Simulation summary

| compound | symmetry | theory | remark | heat of formation [eV per atom] | lab value |
|---|---|---|---|---|---|
| NbZrTi2Si8 | Amm2 | PW91 | doubtful: it includes the strain energy of another functional's geometry | -0.51 | - |
| Sr2TiRuO6 | P4/mcc | PBEsol | doubtful: it includes the strain energy of another functional's geometry | -2.58 | - |
| YSc6InN8 | C2/m | LDA | doubtful: it includes the strain energy of another functional's geometry | -2.01 | - |
| ZnB4Pb | Pmmm | optB88-vdW | doubtful: it relaxed to a cell whose proportions differ from the given one's by over 8% | 0.56 | - |
| CuSn4 | Ccce | PBE | doubtful: it includes the strain energy of another functional's geometry | 0.04 | - |
| V2Ir3Cu3 | P-4m2 | MS2 | doubtful: it includes the strain energy of another functional's geometry | -0.17 | - |
| MgZnO2 | R3m | r2SCAN+D3(BJ) | doubtful: it includes the strain energy of another functional's geometry | -2.30 | - |
| Zr5Al2C3 | R-3m | PBEsol | - | -0.77 | - |
| Sr3ZrHf2O9 | P4/mmm | LDA | doubtful: it includes the strain energy of another functional's geometry | -3.88 | - |
| SnGe2Te3 | Immm | r2SCAN | - | -0.07 | - |
| CuCo3PtNi3 | P-4m2 | PBEsol | - | 0.02 | - |
| Hg2PCl | R3m | LDA | - | -0.23 | - |
| CaSrSn2O6 | P4/mmm | SevenNet-0 (machine-learned potential) | - | -2.17 | - |
| rock-salt RbCl | Fm-3m | PBE | - | -1.99 | formation enthalpy = -435 kJ/mol (NaCl type) |
| AuAg9InBi | Pm | PBEsol | - | -0.01 | - |
| WVN2 | P3m1 | WC | - | -0.83 | - |
| RuMo2Pd | P4/mmm | AM05 | doubtful: it includes the strain energy of another functional's geometry | 0.24 | - |
| InLiH2F2 | R3m | SevenNet-l3i5+D3(BJ) (machine-learned potential) | - | -1.18 | - |
| In2SeS | P6_3mc | PBEsol+D3 | - | -0.59 | - |
| InGaTe3 | C2/m | r2SCAN | - | -0.25 | - |
| ZrOSe | F-43m | PBEsol | - | -1.52 | - |
| InAlN2 | I-42d | LDA | - | -1.13 | - |
| W2Se3Te | P3m1 | r2SCAN+rVV10 | doubtful: it includes the strain energy of another functional's geometry | -0.44 | - |
| In2GaP2Sb | P3m1 | r2SCAN | - | -0.33 | - |
| Pb2LaTaO6 | P4/mmm | vdW-DF-C09 | doubtful: it includes the strain energy of another functional's geometry | -2.15 | - |
| cubic KNbO3 | - | LDA | doubtful: it includes the strain energy of another functional's geometry | -2.95 | KNbO3 (orthorhombic perovskite, Amm2): formation enthalpy = -1336 kJ/mol (powder, 298 K, oxide melt solution calorimetry with thermochemical cycle) |
| Sc5AlN6 | P31m | PBE | - | -1.70 | - |
| LiAsSe2 | P4/mmm | r2SCAN+D3(BJ) | doubtful: it includes the strain energy of another functional's geometry | -0.53 | - |
| Bi2IrAlO6 | P4/mmm | LAK | doubtful: it includes the strain energy of another functional's geometry | -1.40 | - |
| NbW2Si6 | C222 | MACE-MPA-0 (machine-learned potential) | - | -0.39 | - |
| rhombohedral LaAlO3 | R-3c | r2SCAN | doubtful: it includes the strain energy of another functional's geometry | -3.69 | formation enthalpy = -1801.6 kJ/mol (perovskite, 298 K) |
| Ni4MnCu3 | I4/mmm | LDA | doubtful: it includes the strain energy of another functional's geometry | 0.11 | - |